Simulation summary

When ScAlN2 (C2/m, monoclinic) is calculated with r²SCAN, the volume is 11.5 Å³/atom.
When Mg4CuGa (I422, tetragonal) (biaxial ε∥ = +1.5%, (100) plane) is calculated with r²SCAN, the volume is 19.1 Å³/atom.
When K2NaInI4 (P2/m, monoclinic) (+0.75% uniaxial strain parallel to [010]) is calculated with r2SCAN+rVV10, the volume is 40.3 Å³/atom.
When zircon dysprosium vanadate is calculated with PBEsol, the volume is 13.2 Å³/atom. In experiments on it, the volume is 13.42 Å³/atom (diffraction).
When RhCu3 (Cmmm, orthorhombic) is calculated with LDA, the volume is 11.7 Å³/atom.
We ran r²SCAN on RbMgTlF4 (I4mm, tetragonal) (biaxial ε∥ = -1.2%, (001) plane) and found that its volume is 16.1 Å³/atom.
We ran PBEsol on BaRuAs (P4/nmm, tetragonal) (biaxial ε∥ = +2%, (001) plane) and found that its volume is 28.2 Å³/atom.
We ran HSE06 on TiIrRhSn (I-4m2, tetragonal) and found that its volume is 15.4 Å³/atom.
We ran PBEsol on BeGeN2 (I-42d, tetragonal) and found that its volume is 9.2 Å³/atom.
We ran MS-B86bl on Pd2ZnAl (P4/mmm, tetragonal) and found that its volume is 14.1 Å³/atom.
We ran MACE-MPA-0 (machine-learned potential) on Ta6O (C2/m, monoclinic) (under an applied pressure of 10 GPa) and found that its volume is 16.1 Å³/atom.
We ran LDA on Hf2TiS4Se2 (Cm) and found that its volume is 20.6 Å³/atom.
When SnPb4SeTe4 (C2/m, monoclinic) is calculated with HSE06, the volume is 33.0 Å³/atom.
When Ti2AlC (R-3m, rhombohedral) is calculated with PBEsol, the volume is 13.7 Å³/atom.
We ran r²SCAN on InRu2Al3 (P4/mmm, tetragonal) and found that its volume is 15.1 Å³/atom.
When Ta3MnRh4 (I4/mmm) is calculated with HSE12s, the volume is 15.3 Å³/atom.
We ran PBEsol on FrRb2Br3 (P-3m1, trigonal) and found that its volume is 43.0 Å³/atom.
When CsCO3 (R-3c, rhombohedral) is calculated with HSE06, the volume is 24.3 Å³/atom.
When AgCuHgGeS4 (I-4, tetragonal) is calculated with AM05, the volume is 21.1 Å³/atom.
We ran PBEsol on silver aluminate (P63/mmc, hexagonal) (+1% uniaxial strain parallel to [0001]) and found that its volume is 11.0 Å³/atom. In the lab, unstrained AgAlO2 (P63/mmc) shows a volume of 11.09 Å³/atom (diffraction).
When Sn2Sc2S5 (P-3m1) is calculated with LDA, the volume is 21.4 Å³/atom.
When Ba4NiZn (P4/mmm) is calculated with PBEsol, the volume is 36.9 Å³/atom.
When Cu2MnSnTeSe3 (Cm, monoclinic) is calculated with r²SCAN, the volume is 25.0 Å³/atom.
When Mg2Zr2Al (I4/mmm) is calculated with HSE06, the volume is 21.1 Å³/atom.